Crystal  Symmetry  System  observed  Theory  Remark  Result
MoPt  P-6m2  -2% biaxial strain in the (0001) plane  -  PBEsol  doubtful  energy relative to the unstrained cell 22.19 meV/atom
BaSrNb2O6  P4/mmm  -  -  PBEsol  -  lattice constant a 4.050 Å; lattice constant c 8.097 Å; density 6.335 g/cm³; mean distance to the nearest neighbour 2.183 Å; shortest distance from Nb to its first shell of neighbours 1.994 Å; longest distance from Nb to its first shell of neighbours 2.054 Å
SnSi2Ge3  Imm2  -  -  r²SCAN  doubtful: it includes the strain energy of another functional's geometry  formation energy 0.06 eV/atom
WSSe  P-6m2  P-6m2 order with 35% unlike pairs  -  PET-OMAD-S+D3(BJ) (machine-learned potential)  -  volume 17.6 Å³/atom
NbNiAl2  Fm-3m  at 4.5 GPa  -  LDA (VWN)  -  computed band gap 0.00 eV
ordered Ge0.125Si0.875  P-4m2  -2% biaxial strain in the (001) plane  -  revPBE  without LO-TO splitting  highest zone-center phonon frequency 504 cm-1
Ge3Si3N8  R-3m  -  -  PET-OMat-S (machine-learned potential)  without LO-TO splitting  highest zone-center phonon frequency 854 cm-1
ordered Mg0.5Zn0.5O  R-3m  -3% biaxial strain in the (0001) plane  -  BLYP  -  energy relative to the unstrained cell 20.59 meV/atom; mean in-plane stress, positive in tension -11.32 GPa
MgGeNP  P3m1  +2% uniaxial strain along [11-20]  -  optB88-vdW  -  computed smallest direct gap 1.904 eV
ordered Zr0.5Ti0.5Se2  P-4m2  -  Zr0.5Ti0.5Se2 (P2/m): volume = 23.13 Å³/atom (diffraction)  MACE-MPA-0 (machine-learned potential)  -  volume 22.7 Å³/atom
WReS3Se  P3m1  -  -  LDA  -  volume 17.7 Å³/atom
zincblende CdTe  F-43m  -  band gap = 1.5 eV (bulk)  HSE06@PBE  -  computed smallest direct gap 1.428 eV
AlH3  R-3c  -  -  PBE  -  mean electron effective mass 0.31 m_e
Ba2ZrSnO6  P4/mmm  +1% uniaxial strain along [100]  -  rigid-ion Morse (force field)  -  energy relative to the unstrained cell 1.238 meV/atom; uniaxial stress, positive in tension 2.702 GPa
spinel-type Fe2AlO4  -  -  -  r²SCAN  -  density of states within about 0.4 eV of the Fermi level 0.348 states/eV per atom; spin polarisation near the Fermi level -100 %; largest spin moment on one atom 3.920 μB
IrPtO4  P-3m1  +1.6% biaxial strain in the (0001) plane, other dimensions held  -  PBEsol  -  density of states within about 0.2 eV of the Fermi level 0.458 states/eV per atom